Calculated properties

HgCd3S2Te2 [P3m1], on the lattice of HgZn3S2Te2
functional: PBEsol
computed band gap: 0.00 eV

PbGeSi3 [R3m, No. 160]
functional: HSE06
volume: 24.1 Å³/atom

IBr [Cmcm, No. 63]
functional: AFQMC
cohesive energy: 1.422 eV/atom

ZrVB4 [Immm]
functional: HISS
volume: 8.9 Å³/atom

PdAgC2 [R-3m]
functional: PBEsol
formation energy: 1.65 eV/atom

InAl2BAs4 [Amm2, No. 38]
functional: HSE06
electron effective mass: 0.17 m_e

SrIn5 [P6/mmm]
functional: r²SCAN
remark: without LO-TO splitting
highest zone-center phonon: 126 cm-1

CaGeO2S [P4mm, No. 99]
functional: rMS-RPBEl
formation energy: -1.68 eV/atom

Hf3NbAl2C2 [P3m1]
functional: r²SCAN
density of states within about 0.2 eV of the Fermi level: 0.320 states/eV per atom

Fe6AlGaSi4 [I4/mmm, No. 139], uniaxial strain ε = +3% along [001]
functional: HSEsol
volume: 10.4 Å³/atom

Mg2Si [Fm-3m], +1.5% biaxial strain in the (110) plane
functional: B3LYP
computed smallest direct gap: 2.731 eV
energy relative to the unstrained cell: 3.882 meV/atom
mean in-plane stress, positive in tension: 1.877 GPa
experiment: unstrained Mg2Si (Fm-3m): smallest direct gap 2.17 eV (roughly, at 77 K, by reflectivity)

Ni4SnSiO8 [F-43m, No. 216], at a pressure of 4 GPa
functional: HSE06
lattice constant a: 8.253 Å
density: 6.022 g/cm³
mean distance to the nearest neighbour: 1.853 Å
shortest distance from Ni to its first shell of neighbours: 1.996 Å
longest distance from Ni to its first shell of neighbours: 2.128 Å
change in volume: -1.957 %

Sc6TaNbO2 [Fm-3m, No. 225]
functional: MS-PBEl
density of states within about 0.4 eV of the Fermi level: 1.126 states/eV per atom

La2PtTe [R-3m]
functional: PBEsol
volume: 29.8 Å³/atom

BeHg3TeS3 [R3m], -1.6% uniaxial strain along [1-100]
functional: r²SCAN
energy relative to the unstrained cell: 0.936 meV/atom
uniaxial stress, positive in tension: -0.743 GPa

NbZnPt2 [P4/mmm]
functional: LDA (VWN)
density of states within about 0.4 eV of the Fermi level: 0.928 states/eV per atom

δ-AuSn, uniaxial strain ε = -0.5% along [11-20]
functional: SOGGA
remark: doubtful: the k-mesh, or the interpolation on it, may be too coarse; without LO-TO splitting
highest zone-center phonon: 169 cm-1

CsSn4Bi3 [P4/mmm, No. 123]
functional: r²SCAN
volume: 37.2 Å³/atom

Ag2CdGeTe2Se2 [C2], +1.5% biaxial strain in the (100) plane
functional: r²SCAN
energy relative to the unstrained cell: 1.664 meV/atom
mean in-plane stress, positive in tension: 0.602 GPa

Zr2AlC [R3m, No. 160]
functional: HSE06
remark: without LO-TO splitting
highest zone-center phonon: 592 cm-1

AcLaTl2Se2S2 [P2/m, No. 10]
functional: HSE12s
bulk modulus: 38 GPa

SrZn2Ag3 [P6/mmm]
functional: TM
density of states within about 0.2 eV of the Fermi level: 0.294 states/eV per atom

tetragonal PtS, (110) in-plane biaxial strain of -1.6%
functional: PET-OMat-S (machine-learned potential)
energy relative to the unstrained cell: 3.875 meV/atom
mean in-plane stress, positive in tension: -2.125 GPa

BeZn3S3Te [P3m1, No. 156]
functional: r²SCAN
computed smallest direct gap: 0.900 eV

W3Zn2CdAl6 [Fmmm, No. 69]
functional: r²SCAN
lattice constant a: 5.415 Å
lattice constant b: 8.278 Å
lattice constant c: 16.22 Å
density: 8.738 g/cm³
mean distance to the nearest neighbour: 2.669 Å

Si5C3 [R3m]
functional: MACE-MPA-0 (machine-learned potential)
lowest optical phonon at the zone centre (negative if imaginary): 93.12 cm⁻¹

LaLu3N2Se2F2 [Cm, No. 8], (010)-plane biaxial strain: +1%, cell clamped out of plane
functional: r²SCAN
energy relative to the unstrained cell: 1.862 meV/atom
mean in-plane stress, positive in tension: 1.531 GPa

CsLiTeBr5Cl [P1, No. 1]
functional: PBEsol
formation energy: -1.15 eV/atom

4H-ZnS [P63mc]
functional: PBEsol
volume: 19.2 Å³/atom
experiment: volume 19.81 Å³/atom (4-layer polytype, diffraction)

Bi3SbS4Br4 [P1, No. 1], (100) in-plane biaxial strain of -1.2%
functional: rVV10
lowest optical phonon at the zone centre (negative if imaginary): 32.20 cm⁻¹

V2HfWS8 [Pmm2, No. 25], using the V2TiWS8 cell parameters
functional: HSE06+D3(BJ)
computed band gap: 0.00 eV

SrAuCuGe2 [I-4m2, No. 119]
functional: HSE06
volume: 20.1 Å³/atom